DFT (PBEsol) predicts that Sr in Fm-3m, #225 has a volume per atom of 51.8 Å3/atom. As measured, it has a volume of 56.32 Å³/atom (diffraction).
WC predicts that ordered Sn0.5Si0.25Ge0.25C in P-4m2, #115 (superlattice with 1/1 periodicity) has a volume per atom of 13.4 Å3/atom.
PET-OMAD-S (machine-learned potential) gives Cu4TiS4 in I-42m a volume per atom of 16.7 Å3/atom.
r2SCAN meta-GGA predicts that SnHfSrBaO6 in F-43m, #216 (superlattice with 1/1 periodicity) has a volume per atom of 14.0 Å3/atom.
MACE-MPA-0 (machine-learned potential) predicts that ordered PdGe0.5Si0.5 in Pmc2_1, #26 has a volume per atom of 15.5 Å3/atom.
MACE-MPA-0 (machine-learned potential) gives ordered Ba0.5Sr0.5MnO3 in P-3m1, #164 (superlattice with 2/2 periodicity) (remark: not the ground state) a volume per atom of 13.8 Å3/atom.
r2SCAN meta-GGA predicts that ZrTiN2 in C2/m has a volume per atom of 10.9 Å3/atom.
DFT (PBEsol) predicts that VWO4 in Pnc2, #30 (remark: doubtful) has a volume per atom of 10.4 Å3/atom.